At the rev-vdW-DF2 level, Ba<sub>2</sub>Ag<sub>5</sub>BiSe<sub>2</sub>S<sub>4</sub> (C2/m) (remark: doubtful: it includes the strain energy of another functional's geometry) shows an energy of formation of -0.79 eV/atom.
According to PET-OMAD-S+D3(BJ) (machine-learned potential), bismuth sulfide iodide (BiSI) (C2/m) has an energy of formation of -0.68 eV/atom. Measurements on BiSI (Pnma) find a formation enthalpy of -121.7 kJ/mol (powder, 298 K, EMF of concentration cells).